Simulation summary

[PBE0] cubic V3Si: formation energy = -0.55 eV/atom; vs experiment: formation enthalpy -163.3 kJ/mol (powder, 298.15 K, fluorine bomb combustion calorimetry)
[r2SCAN+rVV10] TbBr (R-3m): formation energy = -1.45 eV/atom
[r²SCAN] BiMgF6 (R-3): formation energy = -2.77 eV/atom
[PBEsol] orthorhombic ZnSb: formation energy = 0.00 eV/atom; vs experiment: formation enthalpy -3.6 kcal/mol (298 K)